Q: What does DFT-HSE06 give for ordered Sn0.1Ge0.1Si0.8 (No. 44) (under uniaxial strain of +2% in the [001] direction, other dimensions fixed)?
A: The average distance from each atom to its closest neighbor is 2.405 Å, the smallest first-neighbour distance of germanium is 2.422 Å and the longest Ge–X distance (X = first-shell neighbor) is 2.424 Å.

Task: estimate the DFT-r2SCAN result for Cu2SrGeSb2 (No. 164) (with the lattice vectors of SrCu2SnSb2).
Answer: compression modulus 44 GPa

Q: What does PET-OMAD-S (machine-learned potential) give for Hg4ZnSeTe4 (No. 44)?
A: The arithmetic mean of the Voigt and Reuss shear moduli is 13.79 GPa, the polycrystalline Young's modulus (Hill) is 37.43 GPa, the Voigt-Reuss-Hill Poisson ratio ν_VRH is 0.357, the speed of sound (longitudinal, polycrystalline) is 2.868 km/s, the isotropic aggregate V_S is 1.352 km/s and the Debye temperature derived from elastic moduli is 142.6 K.

Q: What does PET-OMat-S (machine-learned potential) give for Ti2MnRh2AuGa2 (P-4m2) (on the lattice of Ti2MnRh2CuGa2)?
A: The compression modulus is 225 GPa.

Task: estimate the rVV10 result for Bi2SbGaSe6 (No. 160).
Answer: formation energy -0.33 eV atom⁻¹

Q: What does SG4 give for ZrCaSiGeO7 (No. 1) ((001) biaxial strain, ε = -1.6%)?
A: The volume is 12.7 A^3/atom.

Task: estimate the DFT-r2SCAN result for CuAlSiO4 (I-4).
Answer: lowest zone-center optical phonon frequency (negative if imaginary) 42.54 cm⁻¹

Task: estimate the DFT-r2SCAN result for Al2BNP2 (No. 8).
Answer: volume 13.9 A^3/atom

Task: estimate the DFT-r2SCAN result for α-niobium(IV) oxide (No. 88) (shear strain of +3.6% between the [001] and [110] directions).
Answer: energy difference ΔE with respect to the unstrained lattice 4.364 meV/atom and shear component of the stress tensor 3.308 GPa

Q: What does DFT-HSE06 give for AgPSe (No. 62)?
A: The near-Fermi-level density of states (DOS, window half-width ≈ 0.4 eV) is 0.061 states/eV per atom.

Q: What does HSE06+D3 give for CH7N7O4 (No. 7)?
A: The a-axis length is 3.481 Å, the lattice parameter b is 7.284 Å, the length of lattice vector c is 13.75 Å, the ρ is 1.730 g cm⁻³, the average distance from each atom to its closest neighbor is 1.114 Å and the β (conventional cell) is 94.10 deg.
Experiment gives CH7N7O4 (Pc) a = 3.599 Å (single crystal, 293 K, single-crystal X-ray diffraction, on the paper's own axes).

Task: estimate the OFR2 result for AlSnMg6 (No. 123).
Answer: near-Fermi-level density of states (DOS, window half-width ≈ 0.2 eV) 0.412 states/eV per atom